Calculated properties

PBE0@PBE run on CdZn3S4 (P3m1) finished: computed VBM–CBM gap = 3.18 eV; vs expt.: Cd0.25Zn0.75S (alloy, P63mc): band gap = 3.2 eV (film, optical absorption)
LDA run on Bi2Se2Te, sheet finished: CBM depth below vacuum = 5.00 eV
PBE run on Al2PAs (R3m), -1.5% uniaxial strain along [11-20] finished: E_strain = 1.852 meV per atom, uniaxial tensile stress (negative in compression) = -1.768 GPa
PBE run on GaPb3 (Fm-3m) finished: ΔHf = 0.09 eV atom⁻¹
revPBE+D3(BJ) run on MgZnO2 (P4/mmm), -2.25% biaxial strain in the (100) plane finished: cell volume per atom = 9.4 Å3/atom
MACE-MPA-0 (machine-learned potential) run on ZnCdGaAl3O8 (R3m), +0.75% biaxial strain in the (0001) plane (remark: without LO-TO splitting) finished: ω_max(Γ) = 750 cm-1
MS2 run on GaIn4As5 (Imm2), under 0.5 GPa pressure finished: cell volume per atom = 26.9 Å3/atom
LDA run on PbGe2 (P-3m1) finished: elastic modulus C33 = 106.5 GPa, elastic modulus C44 = 28.12 GPa, VRH Poisson's ratio = 0.252, vL (polycrystal) = 3.600 km s⁻¹, polycrystalline shear wave velocity = 2.072 km s⁻¹, Debye temperature (elastic) = 229.1 K
optB88-vdW run on cubic perovskite lead metastannate finished: computed Eg (direct) = 1.493 eV; vs expt.: PbSnO3 (Fd-3m): band gap = 2.8 eV (powder, UV-vis diffuse reflectance)
LAK run on GeSb2S4 (R3m) finished: computed Eg (direct) = 0.302 eV
HSE06@PBE run on Rb4ZrSe4 (P-43m) finished: computed VBM–CBM gap = 3.61 eV
PBE0 run on TiO2 (titania) (Fd-3m), (110) in-plane biaxial strain of -2.25% finished: computed Eg (direct) = 5.697 eV; vs expt.: unstrained TiO2 (anatase, I41/amd): smallest direct gap = 3.5 eV
optB88-vdW run on Sn2Pt2S7Se (Cm), -1.5% axial strain in the [100] direction finished: average electron effective mass = 0.49 m₀
LDA run on Ru2CoPtSi8 (R3m) finished: near-Fermi-level density of states (DOS, window half-width ≈ 0.4 eV) = 0.369 states/eV per atom
PBEsol run on Cs3ZnCl5 (I4/mcm), +1.5% axial strain in the [100] direction finished: cell volume per atom = 33.4 Å3/atom; vs expt.: unstrained Cs3ZnCl5 (I4/mcm): volume = 34.39 Å³/atom (292 K, diffraction)
PBE run on ScPb2NbO6 (Pmm2), (010) in-plane biaxial strain of -3% finished: computed VBM–CBM gap = 2.37 eV; vs expt.: unstrained ScPb2NbO6 (alloy, Pm-3m): band gap = 3.2 eV (optical absorption edge)